DFT results

compound, symmetry, method, result, experiment
tetragonal NbBO₄, "I4₁/amd, no. 141", r2SCAN+rVV10, cell volume per atom 8.8 Å^3/atom, volume = 8.81 Å³/atom (diffraction)
orthorhombic Ni₃SeS₂, "Imm2, no. 44", DFT-r2SCAN, formation energy -0.36 eV atom⁻¹, -